DFT results

At the r2SCAN+rVV10 level, InIr2Te3 (P-3m1) shows an unscreened free-electron (Drude) plasma energy of 3.23 eV, an unscreened plasma energy (minimum over polarisation directions) of 2.55 eV, an energy of the lowest-lying plasmon of 19.06 eV, a solar absorptance of an opaque sample of 47 %, a VLT (10 nm film) of 27 % and a width of the hyperbolic region of 0.00 eV.

At the r²SCAN level, GdNi (Cmcm) shows a saturation magnetic polarisation Js of 2.13 T and a spin polarization at the Fermi level of 12 %. When it is measured, the saturation moment per atom is 3.6 μB (orthorhombic CrB type, earlier magnetization measurement).

At the r²SCAN level, Ag3GaAl (Cmcm) shows an electric field gradient Vzz at Ga of -5.17 ×10²¹ V/m², an EFG asymmetry (Ga) of 0.56, an absolute value of the nuclear quadrupole coupling constant of gallium of 21.4 MHz, a highest NQR transition frequency for Ga of 11.2 MHz, an electric field gradient Vzz at Al of -1.81 ×10²¹ V/m² and an EFG asymmetry (Al) of 0.59.

According to r²SCAN, Rb2Cd2Si2O7 (P-31m) has an energy offset between the first and second valence bands of 0.26 eV.

At the r²SCAN level, CaCuSn (P-6m2) shows a reflectivity at 450 nm of 55 %, a reflectivity at 550 nm of 48 %, a reflectivity at 633 nm of 58 % and a reflectivity at 650 nm of 62 %.

At the r²SCAN level, YAlO2S (P4mm) shows a ΔHf of -3.06 eV/atom.

At the r²SCAN level, Ce3Sn5 (Cmcm) shows a volume of 28.3 Å^3/atom.

At the r²SCAN level, Y2Ir4ZnGe3 (P-4m2) shows a Ge 4s orbital occupancy per atom of 1.4, a mean energy of the filled germanium 4s states measured from the Fermi level of -9.81 eV, a Ge 4p orbital occupancy per atom of 2.9 and a mean energy of the filled germanium 4p states measured from the Fermi level of -4.30 eV.

At the r²SCAN level, Hf2NbBi (P4/mmm) shows an ε″ (interband, 0.5 eV) of 20, an ε″ (interband, 0.75 eV) of 30, an ε″ (interband, 1 eV) of 30, an ε″ (interband, 1.25 eV) of 27, an ε″ (interband, 1.5 eV) of 27 and an ε″ (interband, 2 eV) of 22.

At the HSE level, ScPSe2S2 (P-1) shows a calculated E_gap of 2.19 eV.

According to r2SCAN+rVV10, KCuS (Pnma) has an absolute value of the nuclear quadrupole coupling constant of copper of 49.9 MHz, a highest NQR transition frequency for Cu of 25.0 MHz, an electric field gradient Vzz at S of -5.10 ×10²¹ V/m², an EFG asymmetry (S) of 0.45, an absolute value of the nuclear quadrupole coupling constant of sulfur of 8.55 MHz and a highest NQR transition frequency for S of 4.42 MHz.

At the r2SCAN with spin–orbit coupling level, Cs2Pb2Cl5F (Amm2) shows a hole-band spin splitting of 9 meV, a VB spin-splitting coefficient α of 0.39 eV Å, a conduction-band spin splitting of 37 meV and a k-linear conduction-band spin-splitting coefficient of 0.49 eV Å.

At the r2SCAN+rVV10 level, C7H8CuIN2O2 (P-1) shows an E above hull of 199 meV per atom, a cohesive energy of the solid of 4.72 eV/atom, a calculated density of 2.55 g/cm3 and a heat of formation with spin-orbit effects included of -0.267 eV/atom.

At the r2SCAN+U level, BaCoRuO6 (P312) shows a volume of 13.9 Å^3/atom.

At the r²SCAN level, Pd2AuSn2 (P-3m1) shows a Sn 5p orbital occupancy per atom of 2.5 and a mean energy of the filled tin 5p states measured from the Fermi level of -3.58 eV.

At the r²SCAN level, SrTiSn3 (P63/mmc) shows a DOS(EF) of 0.50 per eV per atom.

At the r²SCAN level, CaZrGeO5 (C2/c) shows a dNN(Ge–O) of 1.75 Å, a dNN(Zr–O) of 2.02 Å and a dNN(Ca–O) of 2.24 Å.

At the r²SCAN level, La2AuGa4Al3 (P-4m2) shows an ε″ (interband, 0.5 eV) of 73, an ε″ (interband, 0.75 eV) of 51, an ε″ (interband, 1 eV) of 41, an ε″ (interband, 1.25 eV) of 38, an ε″ (interband, 1.5 eV) of 35 and an ε″ (interband, 2 eV) of 31.

At the r²SCAN level, Nb2CrPd9 (P4/mmm) shows an orbital-resolved DOS at EF for Nb 4d (eV⁻¹ per Nb atom) of 0.64, an orbital-resolved DOS at EF for Cr 3d (eV⁻¹ per Cr atom) of 0.66 and an orbital-resolved DOS at EF for Pd 4d (eV⁻¹ per Pd atom) of 0.10.

According to r2SCAN+rVV10, YZn3Sb3 (P63/mmc) has a volume of 25.8 Å^3/atom.

According to r²SCAN, CaSc4Au5 (P4/mmm) has a DOS(EF) of 0.56 per eV per atom.

At the r²SCAN level, CaPd4 (I4/m) shows an absolute value of the nuclear quadrupole coupling constant of palladium of 65.8 MHz and a highest NQR transition frequency for Pd of 19.7 MHz.

At the r2SCAN+U level, BaAc2Mn2O7 (I4/mmm) shows a magnetic moment at the Mn site of 3.52 μ_B.

According to r²SCAN, Sc4CPSe2 (P2/m) has a volume of 18.0 Å^3/atom.